Calculated properties

With r2SCAN, we obtain for the (310) surface of CuNi2O4 (space group Fd-3m) an E_surf of 1.34 J m⁻². Calculations on Ti5Re4Al (space group P4/mmm) with the Boltzmann equation for a metal (r2SCAN, scaled by Ziman's formula, with PBEsol's spin-orbit correction) yield a phonon contribution to the resistivity at 77 K from Ziman's formula with the r2SCAN functional and any spin-orbit coupling (SOC) correction of 2.34 μΩ-cm. With r2SCAN+rVV10, we obtain for Dy3 Ga1 O6 (space group Cmc2₁) a volume of 13.1 Å³ per atom. Measurements on Dy3 Ga1 O6 (Cmc21) find a volume of 13.43 Å³/atom (diffraction). Calculations on Cu2MgSiTeSe3 (space group Cm) with r2SCAN yield a TDDFT absorption depth at 30.4 nm of 76.6 nm, a TDDFT absorption depth at 58.4 nm of 25.1 nm, a 30.4 nm reflectivity calculated with time-dependent DFT of 0.12 % and a 58.4 nm reflectivity calculated with time-dependent DFT of 4.5 %. With G0W0 from r2SCAN (with r2SCAN's spin-orbit coupling added), we obtain for GeNb2O6 (space group C2/c) a calculated minimum direct band gap (G0W0+SOC) of 3.45 eV and a calculated ΔEg (direct minus fundamental, SOC-corrected G0W0) of 0.04 eV. With r2SCAN, we obtain for double perovskite NaLa₂TaO₆ a modulus of elasticity in shear of 56 GPa and a Young's modulus E of 143 GPa. Calculations on the (11-20) surface of ZnAl4As4Se (space group R3m) with r2SCAN yield a VBM depth below vacuum of 5.61 eV. With rev-vdW-DF2, we obtain for Cu1 Hf1 (space group P2₁/m) (spin-paired calculation) a volumetric mass density of 11.99 g/cc and a DOS(EF) of 0.894 per eV per atom. With HSE06, with r2SCAN's spin-orbit correction, we obtain for ZnAlSbTe (space group R3m) a calculated bandgap of the photodiode absorber of 1.83 eV. With PBEsol, we obtain for D022 VNi₃ an electrical resistivity of a square nanowire 8 nm wide at 300 K of 26.8 μΩ-cm. With isotropic Eliashberg theory in r2SCAN, we obtain for As2 Ba1 La1 Pd2 (space group P-3m1) a superconducting critical temperature Tc from the isotropic Eliashberg equations of 0.0 K. With TASK, we obtain for Cd1 Ge1 Li2 O4 (space group Pmn2₁) a calculated Eg^dir − Eg (TASK) of 0.16 eV.